[PET-MAD-S 1.6 (machine-learned potential)] antifluorite Mg₂Si, uniaxial strain ∥ [111]: +1.6%: volume = 21 Å³/atom [measured: unstrained Mg2Si (Fm-3m): volume 21.22 Å³/atom (diffraction)]
[rVV10] C₃Cl₃N₃ (space group C2/c, monoclinic), at 4 GPa: volume = 14 Å³/atom [measured: C3Cl3N3 (Pmmn) at ambient pressure: volume 21.63 Å³/atom (diffraction)]
[r²SCAN+rVV10] YbCo₂Ga₂ (space group I4/mmm, tetragonal), -3% equibiaxial strain in (001): volume = 15 Å³/atom
[PET-MAD-S 1.6 (machine-learned potential)] PdSn (space group Pnma, orthorhombic), uniaxial strain ∥ [010]: -0.8%: volume = 20 Å³/atom [measured: unstrained PdSn (Pnma): volume 18.74 Å³/atom (diffraction)]
[r2SCAN] Ru6In5P (space group Immm): volume = 16 Å³/atom
[PBEsol] BeHgSi₂As₄ (space group I4̄, tetragonal): volume = 21 Å³/atom
[PET-MAD-S 1.6 (machine-learned potential)] RbMgAuTe₂ (space group I4̄m2, tetragonal): volume = 31 Å³/atom
[r²SCAN+D3(BJ)] Zr₂WVS₈ (space group Pmm2, orthorhombic): volume = 20 Å³/atom
[PBEsol] Cu₂In₂S₃Te (space group C2, monoclinic), at 4 GPa: volume = 22 Å³/atom
[r²SCAN+D3(BJ)] TeAsI (space group Cm, monoclinic), ordering with Pm symmetry, 50% of pairs unlike: volume = 32 Å³/atom
[r2SCAN] MnFe₄Pt₂Ni (space group P2/m, monoclinic), P2/m ordering: volume = 13 Å³/atom
[r²SCAN+SOC] Sc2Rh4Cu2B (space group I4/mmm): volume = 14 Å³/atom
[SCAN] Pd₄GeSi (space group P4/mmm, tetragonal): volume = 16 Å³/atom
[HSE06] Cd₅SSeTe₃ (space group Cm, monoclinic), +3% equibiaxial strain in (001): volume = 32 Å³/atom
[PET-OMat-S (machine-learned potential)] Y2ScZn6Al6 (space group Fmmm): volume = 18 Å³/atom
[HSE06] Cr6AgSe8 (space group R-3): volume = 18 Å³/atom
[PBEsol] Y₃Cu₃SeS₅ (space group P31m, trigonal): volume = 20 Å³/atom
[r2SCAN] Y₂RuZnC (space group P4/mmm, tetragonal), +1% equibiaxial strain in (100): volume = 19 Å³/atom
[PET-OMAD-S+D3(BJ) (machine-learned potential)] La₂CdPtO₆ (space group R3̄, rhombohedral), uniaxial strain ∥ [11̄00]: -1.2%: volume = 13 Å³/atom
[r2SCAN] LaPd₆Sb (space group P4/mmm, tetragonal): volume = 17 Å³/atom
[rev-vdW-DF2] AsCl₃ (space group R3̄, rhombohedral), at 6 GPa: volume = 21 Å³/atom
[WC] CaAuSb (space group P63mc), +1.6% biaxial strain in the (10-10) plane: volume = 24 Å³/atom [measured: unstrained CaAuSb (P63/mmc): volume 23.85 Å³/atom (diffraction)]
[PBEsol] Nb₂BiS₆ (space group C2/m, monoclinic), -0.5% equibiaxial strain in (001): volume = 22 Å³/atom
[r2SCAN] Gd₃Ag₃Si₂Ge (space group P6̄2m, hexagonal): volume = 21 Å³/atom